Calculated properties

With SevenNet-l3i5 (machine-learned potential), we obtain for ilmenite LiNbO₃ a volume of 11.7 Å³ per atom. Experiment gives it a volume of 11.26 Å³/atom (diffraction). With PBEsol, we obtain for LaLuAl₂O₆ in P3̄m1, trigonal a hole mass (harmonic mean over directions) of 1.865 m_e. Calculations on hcp Rh (+1% uniaxial strain along [0001]) with PBE (remark: doubtful) yield a mean Fermi velocity of 3.707 10⁵ m/s. With AM05, we obtain for NiAs-type CoSb a formation energy of -0.08 eV per atom. Experiment gives it a formation enthalpy of -41.8 kJ/mol (γ). With PBE, we obtain for ordered InSb₀.₅As₀.₅ in Pmm2, orthorhombic a formation energy of -0.16 eV per atom. Calculations on Na2LiAg2F5 in Imm2 (at 6 GPa) with PBE yield a volume of 12.2 Å³ per atom. Calculations on L10 NiCu in P4/mmm, tetragonal (+4.5% biaxial strain in the (100) plane) with PET-OMAD-S (machine-learned potential) yield an energy relative to the unstrained cell of 42.20 meV/atom and a mean in-plane stress, positive in tension of 13.50 GPa. Calculations on CoNiSi2 in Pmn21 (+1.12% shear strain between [001] and [010]) with GFN1-xTB (tight binding) yield an energy relative to the unstrained cell of 0.494 meV/atom and a shear stress of 1.088 GPa.